{"formula": "Na3La2B3O9", "sg": "Amm2, No. 38", "xc": "r²SCAN", "cell volume per atom [Å³/atom]": 12.5}
{"formula": "TiAs", "sg": "P63/mmc, No. 194", "xc": "r²SCAN", "cell volume per atom [Å³/atom]": 17.3}
{"formula": "Lu3B5O12", "sg": "Pmna", "xc": "r²SCAN", "cell volume per atom [Å³/atom]": 9.0}
{"formula": "Ga3Zn5Sr2", "sg": "P-4m2, No. 115", "xc": "r²SCAN", "cell volume per atom [Å³/atom]": 20.2}
{"formula": "AlZn3Y4", "sg": "Pmmm, No. 47", "xc": "r²SCAN", "cell volume per atom [Å³/atom]": 22.9}
{"formula": "Cu2Ti3", "sg": "I4/mmm, No. 139", "xc": "r²SCAN", "cell volume per atom [Å³/atom]": 14.7}
{"formula": "Ni4U3Si4", "sg": "Immm, No. 71", "xc": "r²SCAN", "cell volume per atom [Å³/atom]": 16.6}
{"formula": "SnNbZr", "sg": "I4/mmm, No. 139", "xc": "r²SCAN", "cell volume per atom [Å³/atom]": 21.2}
{"formula": "stannite ZnCu2GeSe4", "sg": "I-42m, No. 121", "xc": "HSE06", "cell volume per atom [Å³/atom]": 22.1, "experiment": "volume = 21.73 Å³/atom (diffraction)"}
{"formula": "orthorhombic GeS", "sg": "Pnma, No. 62", "xc": "rev-vdW-DF2", "cell volume per atom [Å³/atom]": 20.9, "experiment": "volume = 20.54 Å³/atom (diffraction)"}
{"formula": "Sn3SrO2F10", "sg": "C2/m, No. 12", "xc": "r²SCAN+rVV10", "cell volume per atom [Å³/atom]": 14.1}
{"formula": "paraelectric Ta2Bi2SrO9", "sg": "I4/mmm, No. 139", "xc": "HSE06", "cell volume per atom [Å³/atom]": 13.4, "experiment": "volume = 13.85 Å³/atom (diffraction)"}